crystal	symmetry	functional	atomic volume [Å³/atom]	experiment
BeO10Si4Zn	#3	r²SCAN	12.9	-
ClGeI2Tl	#6	r2SCAN+rVV10	36.9	-
Ag3BH4K2	#147	r2SCAN+rVV10	20.1	-
Cs2SiI4	Fmm2	r2SCAN+rVV10	45.3	-
BiIInSe2	#160	r2SCAN+rVV10	32.5	-
SmBiV2O8	I4132	r²SCAN	13.9	-
Li2Ni6Sn7	#156	r²SCAN	16.8	-
SbTl	#225	r²SCAN	30.0	SbTl (Pm-3m): volume 28.76 Å³/atom (diffraction)
tetragonal InLiO2	-	r2SCAN+rVV10	10.7	-
CsNi2Se2	#65	r²SCAN	23.5	-
hexagonal OZr	#189	r²SCAN	12.9	OZr (Fm-3m): volume 12.33 Å³/atom (diffraction)
Th2FeSi3	P6/mmm	r2SCAN+rVV10	19.9	-
La3Li4Na	#123	r²SCAN	29.0	-
HHf4Nb3	#119	r²SCAN	18.3	-
YSbBr6	P312	HSE06+D3	32.6	-
AuCu3-type LuPt3	-	r²SCAN	16.6	volume 16.33 Å³/atom (diffraction)
O3TiTl2	#2	r²SCAN	19.2	-
GeO4Po	#13	r²SCAN	11.6	-
BFY	#63	r2SCAN+rVV10	13.1	-
La2O2RbSb	#164	HSE	24.4	-
Cs4F24SbTa3	#148	r²SCAN	19.2	-
ThCu2Ge2	I4/mmm	r²SCAN	17.5	-
Cu2HgS4Si	#31	HSE	19.6	-
Rb3CoF6	Immm	r2SCAN+U	18.5	-
PtSiY	#187	r²SCAN	19.9	-
KLiO2Zn	#156	r²SCAN	12.5	-
LaN2PaSe	#38	r2SCAN+rVV10	20.4	-
AsHgO3	#162	vdW-DF3-opt2	16.0	-
IrLiSi4	#140	r²SCAN	13.9	-
Be2Co2Sm	#139	r²SCAN	13.5	-
MgN2Ta	#194	r²SCAN	10.4	-
KHg4In6	P4/mmm	GGA-PBE	30.3	-